Calculations on Au4InBi in R3 (+1.5% uniaxial strain along [0001]) with DFT (LDA) yield an average volume per atom of 20 Å³/atom.
With GFN1-xTB (tight binding), we obtain for orthorhombic WCo3Si8 in Cmmm (remark: doubtful: it relaxed to a cell whose proportions differ from the given one's by over 8%) an average volume per atom of 15 Å³/atom.
With CHGNet 0.3.0 (machine-learned potential), we obtain for monoclinic GeSi2O6 in C2 an average volume per atom of 14 Å³/atom.
Calculations on ScSr2VO6 in P4/mmm with PET-OMat-S (machine-learned potential) yield an average volume per atom of 13 Å³/atom.
Calculations on cubic Fe in Fm-3m ((001) plane strained biaxially by +1.6%) with DFT (PBE) (remark: doubtful) yield an average volume per atom of 11 Å³/atom. Experiment gives unstrained Fe (Im-3m) a volume of 11.84 Å³/atom (diffraction).
With MACE-MPA-0 (machine-learned potential), we obtain for Co4Ti3Al in Im-3m an average volume per atom of 13 Å³/atom.
With DFT (PBEsol), we obtain for rhombohedral Ge2STe in R-3m an average volume per atom of 22 Å³/atom.
With PBEsol+D3, we obtain for tetragonal In2AlAs3 in I-4m2 an average volume per atom of 26 Å³/atom.
With SevenNet-0 (machine-learned potential), we obtain for orthorhombic Pt3NiSi4 in Cmc21 ((001) plane strained biaxially by -1%) an average volume per atom of 15 Å³/atom.
With SevenNet-0 (machine-learned potential), we obtain for MoNb5N6 in Cmmm an average volume per atom of 11 Å³/atom.
With MACE-MPA-0 (machine-learned potential), we obtain for monoclinic Zn4TeSSe2 in Pm an average volume per atom of 24 Å³/atom.
Calculations on TiSiO4 in F-43m with LAK yield an average volume per atom of 21 Å³/atom.
With PBE+D3(BJ), we obtain for CuAu-ordered Ga2AsP an average volume per atom of 22 Å³/atom.
Calculations on orthorhombic In6P5As in C222 with GFN1-xTB (tight binding) yield an average volume per atom of 27 Å³/atom.
Calculations on rhombohedral Hg2Zn5S6Te in R3m with DFT (LDA) yield an average volume per atom of 22 Å³/atom.
Calculations on rhombohedral TiWMoC2 in R3m with PET-OMat-S (machine-learned potential) yield an average volume per atom of 12 Å³/atom.